DFT results

Within HSE06 hybrid DFT, tetragonal Pd2CuIn in P4/mmm, no. 123 (+1% biaxial strain in the (110) plane) is found to have a computed band gap of 0.00 eV. NpAsSe in P4/nmm was studied in PBEsol+SOC, where its computed band gap equals 0.00 eV. tetragonal Sc5Ag4Cd in P4/mmm, no. 123 was studied in HSE06 hybrid DFT, where its computed band gap equals 0.00 eV. Within HSE06 hybrid DFT, tetragonal K2SnCl4I2 in I4/mmm, no. 139 is found to have a computed band gap of 2.45 eV. tetragonal Ag2CoAl3 in P4/mmm, no. 123 was studied in DFT-LDA, where its computed band gap equals 0.00 eV. orthorhombic Hg2Cd3Se4Te in Imm2, no. 44 was studied in WC, where its computed band gap equals 0.00 eV. trigonal TiNbNi2Zn2 in P-3m1, no. 164 (-1.5% biaxial strain in the (0001) plane) was studied in HLE17, where its computed band gap equals 0.00 eV. Within HSE06 hybrid DFT, tetragonal HfTi4N5 in I4/mmm, no. 139 (+2.25% uniaxial strain along [110]) is found to have a computed band gap of 0.00 eV. CO2 in P42/mnm (at 1 GPa) was studied in HSE06+D3, where its computed band gap equals 8.38 eV. tetragonal MgHfZrAg in P4mm, no. 99 was studied in revTPSS, where its computed band gap equals 0.00 eV. Within HSE06+D3(BJ), C2F6Br5SeTa in Cmc21 is found to have a computed band gap of 3.17 eV. Sr5Bi2OTe in P4/mmm was studied in GLLB-SC, where its computed band gap equals 2.10 eV. triclinic C10H16N2O8Pd in P1, no. 1 was studied in GW (G0W0@r2SCAN), where its computed band gap equals 5.49 eV. Within GW (G0W0@PBE), triclinic C8H26Al2N4 in P-1, no. 2 (at 1.5 GPa) is found to have a computed band gap of 5.99 eV. triclinic C3H6N8 in P-1, no. 2 was studied in DSH, where its computed band gap equals 7.01 eV. orthorhombic SiP in Cmc21 was studied in HSE06+D3(BJ), where its computed band gap equals 1.86 eV. When it is measured, the band gap is 1.71 eV. Within vdW-DF2, trigonal Zr2TiS2Se4 in P3m1, no. 156 (remark: doubtful: the gap is so narrow that the bands may be crossed or inverted) is found to have a computed band gap of 0.05 eV. monoclinic B2S2O9 in C2, no. 5 (at 3 GPa) was studied in DD-RSH-CAM, where its computed band gap equals 12.34 eV. trigonal TaTi2O6 in P312, no. 149 was studied in r2SCAN meta-GGA, where its computed band gap equals 0.00 eV. wurtzite-kesterite Cu2ZnSiS4 (-3% biaxial strain in the (001) plane) was studied in GW (G0W0@r2SCAN), where its computed band gap equals 2.71 eV. Experimentally, unstrained Cu2ZnSiS4 (orthorhombic wurtz-stannite, Pmn21) has an optical gap of 3.25 eV (optical band edge). Within SCAN+rVV10, tetragonal CrHfF6 in I4/mmm, no. 139 (spins alternating (110) planes) is found to have a computed band gap of 1.31 eV. triclinic C7H3ClN2O2 in P-1, no. 2 (+2.25% biaxial strain in the (001) plane, other dimensions held) was studied in rVV10, where its computed band gap equals 2.47 eV. Within r2SCAN meta-GGA, Mg3In2Si3 in Immm is found to have a computed band gap of 0.00 eV. Within HSE06 hybrid DFT, orthorhombic NiPtSi2 in Pmn21, no. 31 is found to have a computed band gap of 0.00 eV. tetragonal Hf7Mo in P4/mmm, no. 123 was studied in DFT-LDA, where its computed band gap equals 0.00 eV. hexagonal ScAgNiGa in P63mc, no. 186 was studied in HSEsol, where its computed band gap equals 0.00 eV. Within DFT-LDA, FeNi5 in P4/mmm (+3% biaxial strain in the (001) plane) is found to have a computed band gap of 0.00 eV. rhombohedral Hf3Ru4Zn in R-3m, no. 166 was studied in HISS, where its computed band gap equals 0.00 eV. Within r2SCAN0, monoclinic CaCdNb4O12 in C2/m, no. 12 (-1.5% uniaxial strain along [010]) is found to have a computed band gap of 5.95 eV. trigonal In5AlN6 in P3m1, no. 156 was studied in DFT (PBEsol), where its computed band gap equals 0.00 eV. Within r2SCAN meta-GGA, tetragonal SmFe2C2 in I4/mmm, no. 139 (-1.5% biaxial strain in the (100) plane) is found to have a computed band gap of 0.00 eV. Within HSE06 hybrid DFT, tetragonal VCrPt6 in P4/mmm, no. 123 (-1.5% biaxial strain in the (001) plane) is found to have a computed band gap of 0.00 eV.